orthorhombic Ta₆AlGa [Amm2, no. 38], 1/1 superlattice | PET-OMAD-S (machine-learned potential) | formation enthalpy -0.14 eV/atom
wurtzite MgO [P63mc] | rigid-ion Morse (force field) | VRH shear modulus G 28.03 GPa | E_Hill 77.79 GPa | elastic modulus C11 171.6 GPa | elastic modulus C12 116.5 GPa | elastic modulus C13 103.4 GPa | elastic modulus C33 109.0 GPa; vs experimental value: MgO (Fm-3m): Young's modulus = 300 GPa (298 K); MgO (rock salt, Fm-3m): shear modulus = 130.3 GPa (single crystal, 300 K, Brillouin light scattering with XRD)
monoclinic Cs₂NiRhS₄ [P2/c, no. 13], 2/2 superlattice | HISS (remark: doubtful) | calculated band-gap energy 0.23 eV
L12 TiPd₃ | EAM (force field) | volume per atom 15.7 A^3/atom; vs experimental value: volume = 13.94 Å³/atom (diffraction)
tetragonal AgCuAuI₄ [I4̄, no. 82] | WC | volume per atom 31.9 A^3/atom
tetragonal TaNbFe₄Pt₂ [P4/mmm, no. 123], 2/2 superlattice | PET-OMat-S (machine-learned potential) | volume per atom 13.9 A^3/atom
cubic HfPdNiGa [F4̄3m, no. 216] | r2SCAN | density of states N(E) averaged over approximately EF ± 0.4 eV 0.563 states/eV per atom
hexagonal Zr₃Ti₃Sn₂ [P6̄m2, no. 187], 1/1 superlattice | r2SCAN | ρ_calc 6.720 g/cm³ | mean NN distance 3.040 angstrom | unit-cell parameter a 6.130 angstrom | lattice constant c 4.971 angstrom | average bond length from Ti to its 12 closest atoms 3.057 angstrom | average bond length from Zr to its 12 closest atoms 3.060 angstrom
tetragonal Rh₃Mg₂In [P4/mmm, no. 123] | r²SCAN+D3(BJ)-ATM | formation enthalpy -0.54 eV/atom
cubic LaFeAl₃ [Pm3̄m, no. 221] | HSE06 (remark: doubtful: it includes the strain energy of another functional's geometry) | formation enthalpy -0.24 eV/atom
1T-tantalum diselenide | BEEF-vdW | compression modulus 20 GPa; vs experimental value: TaSe2 (phase not stated): bulk modulus = 44 GPa
trigonal VCrN [P3̄1m, no. 162], 2/2 superlattice | LDA | formation enthalpy -0.98 eV/atom